First-principles data

Compound, Space group, System, Method, Remark, Result, experiment
Ga6RhSr, No. 123, -, PET-MAD-S 1.6 (machine-learned potential), without LO-TO splitting, highest-frequency Γ mode without LO–TO splitting 239 cm^-1, -
AgTi, No. 51, -, PBEsol+DMFT, -, largest paramagnetic-state d-shell local moment at long times 0.668 Bohr magnetons; largest instantaneous d-electron local moment 1.796 Bohr magnetons; effective mass enhancement 1.644, -
SrSF, C2/m, -, PBEsol, -, directional harmonic mean hole mass ⟨1/mh*⟩⁻¹ 1.509 mₑ; G_Hill 28.68 GPa; Young's modulus E in the Hill approximation 72.76 GPa; Poisson's ratio (Voigt–Reuss–Hill average) 0.268; polycrystalline longitudinal elastic wave velocity vl 4.730 km s⁻¹, -
S4Sc2Zr, No. 65, -, WC, -, E_f -2.04 eV/atom, -
BeGeN2, No. 122, -, HSE06, -, calculated minimum direct band gap 4.530 eV; directional harmonic mean hole mass ⟨1/mh*⟩⁻¹ 0.538 mₑ, "BeGeN2 (Pmc21): band gap = 4.9 eV (powder, diffuse reflectance)"
Sc6TaVO2, Fm-3m, -, PBEsol, -, elastic tensor component C44 73.37 GPa; highest spin magnetic moment among all atomic sites 2.323 Bohr magnetons; Poisson's ratio (Voigt–Reuss–Hill average) 0.295; polycrystalline longitudinal elastic wave velocity vl 5.756 km s⁻¹; aggregate shear-wave velocity VS 3.102 km s⁻¹; Debye temperature from elastic constants 403.8 K, -
Br4Cl2HfTl2, No. 12, -, PET-OMAD-S (machine-learned potential), -, E_f -1.38 eV/atom, -
ordered Fe2Sb0.5As0.5, No. 74, -, PBEsol, without LO-TO splitting, highest-frequency Γ mode without LO–TO splitting 294 cm^-1, -
Si2CN4, Aea2, -1% biaxial strain in the (001) plane, r2SCAN, -, strain energy 3.288 meV/atom; average of the two in-plane principal stresses (tension taken as positive) -3.843 GPa, -
Ga2Pd, No. 140, -, PET-MAD-S 1.6 (machine-learned potential), -, bulk modulus 103 GPa, -
Cu4In2MgTi, No. 123, -, SCAN, -, calculated band gap 0.00 eV, -
zinc-blende Si0.5Ge0.5, No. 216, "+3.6% uniaxial deformation along [001], cell otherwise fixed", PBEsol, -, lowest q = 0 optical phonon frequency ν_opt (minus sign if imaginary) 393.8 cm^-1, -